DFT results

We ran HSE06 on monoclinic SrAl2O4 [No. 5] and found that its calculated minimum vertical gap between the valence and conduction bands is 6.05 eV. In experiments on SrAl2O4 (P21), the optical gap is 6.5 eV (onset of fundamental absorption in VUV spectra).